C14H14O2S2 (P-1): calculated and measured properties

### Volume
| source | value | notes |
|---|---|---|
| r2SCAN+rVV10 | 9.67 Å³/atom | calculated |
| lab | 10.43 Å³/atom | 298 K, diffraction |